First-principles data

Within AM05, rhombohedral sodium metaborate (R-3c) is found to have a lattice constant a of 11.951 Å and a lattice constant c of 6.546 Å. In experiments on NaBO2 (R-3c), a = 11.93, c = 6.46 Å.
Within r2SCAN0, Cu3Mg(OH)6Cl2 (P-3m1) is found to have a lattice constant a of 6.222 Å and a lattice constant c of 5.768 Å. In experiments on it, a = 6.273, c = 5.747 Å (293 K, diffraction).
Within r2SCAN+rVV10, cubic Laves phase ytterbium dialuminide is found to have a lattice constant a of 7.801 Å. Experimentally, it has a = 7.884 Å (powder XRD).
C14 zirconium dialuminide was studied in RPBE, where its lattice constant a equals 5.331 Å and its lattice constant c equals 8.819 Å. In the lab, it shows a = 5.271, c = 8.758 Å (C14).